Calculated properties

formula & space group & theory & mean atomic volume [Å³/atom] & expt. \\
\hline
SrBe2N2 & I4/mcm & PBEsol & 11.7 & volume = 11.93 Å³/atom (diffraction) \\